DFT results

Measurements on unstrained WO3 (P21/c) find a smallest direct gap of 3.5 eV (direct optical gap, photoelectrochemical). At the HSE06 level, β-tungsten trioxide in Pbcn, #60 (+2.4% uniaxial deformation along [001]) shows a computed direct band gap of 2.881 eV.
According to GW (G0W0@PBE), ScGa2AlN4 in Pm, #6 (shear strain of +6.75% between the [100] and [010] directions) has a computed direct band gap of 3.692 eV.
At the SCAN level, Sr2OTe in P4/nmm, #129 shows a computed direct band gap of 2.403 eV.
At the rev-vdW-DF2 level, C4H6O2S2 in P-1, #2 (P = 4.5 GPa) shows a computed direct band gap of 2.369 eV.
According to HSE06+D3, sulfur dioxide in Aea2, #41 has a computed direct band gap of 5.178 eV and a hole conductivity effective mass (directional harmonic mean) of 2.059 m_e.
According to MN12-SX, Mg2AgGaSeS3 in Cm, #8 has a computed direct band gap of 3.115 eV.
At the HSE06@PBE level, SnGeBi4Te8 in Cm, #8 (+3% uniaxial deformation along [010]) (remark: doubtful: the k-points may have missed a band edge, or a crossing of bands) shows a computed direct band gap of 0.320 eV.
At the revM06 level, PbMg2As2O8 in R-3, #148 (cell parameters taken from BaMg2As2O8) shows a computed direct band gap of 7.091 eV.
According to HISS, SiH2Br2 in C2/c, #15 (P = 6 GPa) has a computed direct band gap of 6.404 eV.
At the PBEsol level, Rb2Ge2PAs in P3m1, #156 shows a computed direct band gap of 0.476 eV.
According to DD-RSH-CAM, C2H8ZnN2O4Te2 in P2_1/c, #14 (P = 8 GPa) has a computed direct band gap of 3.792 eV.
Measurements on unstrained ZnTe (F-43m) find a band gap of 2.26 eV (bulk). According to DD-PBE0, zinc telluride in F-43m, #216 (shear strain of +2.25% between the [110] and [001] directions) has a computed direct band gap of 1.750 eV.
According to PBEsol0, InGaAl3P5 in R3m, #160 (+3.6% isotropic strain within the (0001) plane) has a computed direct band gap of 2.398 eV.
According to HSE06, Ag4Cd2SiGeS8 in Pm, #6 (+2% isotropic strain within the (001) plane) has a computed direct band gap of 1.995 eV, a strain energy per atom of 4.563 meV/atom and a mean in-plane stress σ_∥ (positive = tensile) of 1.613 GPa.
According to HSE06, beta-Y2NCl3 has a computed direct band gap of 3.774 eV.
In experiments on unstrained RbZn4As3 (P4/mmm), the band gap is 0.58 eV (polycrystal, Arrhenius fit of intrinsic resistivity above 595 K). According to HSE06, RbZn4As3 in P4/mmm (-0.5% biaxial strain in the (001) plane) has a computed direct band gap of 0.721 eV.
At the LDA+U level, MgSnSSe in P6_3mc, #186 (cell parameters taken from CdSnSSe) shows a computed direct band gap of 1.522 eV.
According to HSE06, Y3BiO6 in R-3 has a computed direct band gap of 3.892 eV.
At the GW (G0W0@r2SCAN) level, RbAg2AuSe2 in C2/m, #12 shows a computed direct band gap of 2.950 eV.
According to LDA, arsenic trichloride in R-3, #148 (P = 2 GPa) has a computed direct band gap of 3.450 eV.
At the HSE06 level, CdHgS2 in R3m, #160 (+1.5% isotropic strain within the (10-10) plane) shows a computed direct band gap of 0.995 eV, a strain energy per atom of 2.944 meV/atom and a mean in-plane stress σ_∥ (positive = tensile) of 1.232 GPa.
According to optB88-vdW, C6H10Cl4N4Pt in P-1, #2 has a computed direct band gap of 2.300 eV.
At the rVV10 level, C10H8Br2Cl2N2Pt in P-1, #2 (P = 1 GPa) shows a computed direct band gap of 1.810 eV.
According to r2SCAN+D3(BJ), C10H8As3O6V in C2 has a computed direct band gap of 1.928 eV.